Within r²SCAN, TiIr (P4/mmm) is found to have an average volume per atom of 14.9 Å3/atom. When it is measured, the volume is 14.74 Å³/atom (diffraction).
the (100) monoclinic CaZnAs surface (C2/m, No. 12) (film thickness 9.8 Å) was studied in r²SCAN+SOC (remark: doubtful: it includes the strain energy of another functional's geometry), where its surface energy per unit area equals 1.00 J m-2.
An ultrathin sheet of monoclinic ordered WS1.5Te0.5 (C2/m, No. 12) (1 ML) was studied in r²SCAN+D3(BJ), where its CBM effective mass equals 0.42 m_0.
Within HSE06, trigonal RbLiSnBr6 (P312, No. 149) is found to have an average volume per atom of 36.4 Å3/atom.
Within GGA-PBEsol, tetragonal Fe6Co (I4/mmm, No. 139) is found to have an average DOS within approximately ±0.2 eV of the Fermi level of 0.809 states/eV per atom, a spin polarization near the Fermi level of 33.61 %, an arithmetic mean of the Voigt and Reuss shear moduli of 100.2 GPa, a Young's modulus (Voigt–Reuss–Hill average) of 260.4 GPa, a single-crystal elastic constant C11 of 314.8 GPa and a single-crystal elastic constant C12 of 164.9 GPa.
Within r²SCAN, the (110) monoclinic Mn2Fe3Co2 surface (C2/m, No. 12) (film thickness 11.4 Å) is found to have an electron work function of 4.15 eV.
As substituting for Al (next to 6 Al and 8 Ru) in Ru2Al3 (I4/mmm) (6.67% As) was studied in HISS, where its average DOS within approximately ±0.4 eV of the Fermi level equals 0.157 states/eV per atom.
Within LDA, tetragonal ordered MgIn0.75Ga0.25 (P4/mmm, No. 123) is found to have an average DOS within approximately ±0.2 eV of the Fermi level of 0.373 states/eV per atom.
The Hg_In defect (10-fold site) in hexagonal BaRh2In9 (P6/mmm, No. 191) (site fraction 1/18) was studied in r²SCAN+SOC (remark: doubtful: it includes the strain energy of another functional's geometry), where its substitutional energy equals 0.04 eV.
tetragonal AuAlS2 (P42/m, No. 84) was studied in r²SCAN, where its CBM effective mass equals 0.58 m_0.
monoclinic Ti2B (C2/m, No. 12) was studied in r²SCAN, where its bulk modulus B equals 159 GPa.
The Cu_Ni defect (site 1 of 2) in tetragonal RhNi3Al4 (P4/mmm, No. 123) (site fraction 1/12) was studied in GGA-PBEsol, where its average DOS within approximately ±0.4 eV of the Fermi level equals 0.450 states/eV per atom.
Within r²SCAN, the P_Se defect in monoclinic La4PtSeS2 (P2/m, No. 10) (site fraction 1/4) is found to have an average DOS within approximately ±0.4 eV of the Fermi level of 0.659 states/eV per atom.
Within HISS, the (010) surface of TcP3 (Pnma) (4.6 Å film) is found to have a calculated direct gap Eg,dir of 1.214 eV.
orthorhombic MgInBr3 (Pnma, No. 62) was studied in r²SCAN, where its calculated max. energy gap near EF equals 2.271 eV and its calculated energy separation between the highest filled and lowest empty states equals 2.271 eV.
The N_O defect (site 1 of 2) in rhombohedral La3YO6 (R-3, No. 148) (site fraction 1/24) was studied in r²SCAN, where its substitutional energy equals 5.62 eV.
Within HSE12s, the (110) orthorhombic K2LiInAs2 surface (Cmce, No. 64) (film thickness 9.9 Å) is found to have an electron affinity of 2.48 eV.
Within HSE06, triclinic Co4Pd3Pt3Ni2 (P1, No. 1) (remark: doubtful: it includes the strain energy of another functional's geometry) is found to have a ΔE_mix vs. Cm Co2Pd3Ni and Cm Co2Pt3Ni of 2.973 meV/atom.
Within MACE-MPA-0 (machine-learned potential), orthorhombic ScMo5 (Cmmm, No. 65) is found to have an arithmetic mean of the Voigt and Reuss shear moduli of 86.32 GPa, a Young's modulus (Voigt–Reuss–Hill average) of 232.5 GPa, a Hill-averaged Poisson ratio of 0.347, a longitudinal acoustic velocity (polycrystalline average) of 6.437 km/s, a shear sound speed (polycrystalline) of 3.116 km/s and a Debye temperature derived from elastic moduli of 410.9 K.
Fe substituting for Pt in EuPt2 (Fd-3m) (1 in 16) was studied in GGA-PBEsol, where its spin polarization near the Fermi level equals 77.23 %, its cell spin magnetic moment equals 57.34 μ_B and its highest spin moment of any atom equals 6.766 μ_B.
tetragonal Rh4Ni2In2BC (I4/mmm, No. 139) was studied in HSE06, where its bulk modulus B equals 217 GPa.
Within r²SCAN+SOC, the (110) tetragonal La2O surface (P4/mmm, No. 123) (film thickness 12.8 Å) is found to have an electron work function of 2.42 eV.
Within HSE06, the (100) tetragonal CaAg2Zn2 surface (I4/mmm, No. 139) (film thickness 8.2 Å) is found to have an electron work function of 3.75 eV.
The (110) surface of CrTi2Te4 (C2/m) (10.8 Å film) was studied in GGA-PBEsol, where its mean nearest-neighbour distance equals 2.660 angstrom, its slab thickness between the outermost nuclei equals 10.11 angstrom and its shortest interatomic contact equals 2.581 angstrom.